PBEsol run on orthorhombic-I HfO2 in Pbca finished: V/N = 10.8 Å³ per atom; vs experiment: volume = 11.04 Å³/atom (diffraction)
HSE06+D3 run on carbon dioxide in #60 (remark: doubtful: two programs disagree under rVV10) finished: V/N = 15.7 Å³ per atom; vs experiment: CO2 (Pa-3): volume = 14.82 Å³/atom (150 K, diffraction)
PBEsol+SOC run on GaRuPdHf in #216 finished: density of states within about 0.2 eV of the Fermi energy = 0.657 states/eV per atom
r²SCAN run on NiIrMo2Si2 in #216 finished: mass per unit volume = 8.971 g/cm^3, ⟨dNN⟩ = 2.409 Å, length of lattice vector a = 11.39 Å, mean Ir-site bond distance (CN = 8) = 2.521 Å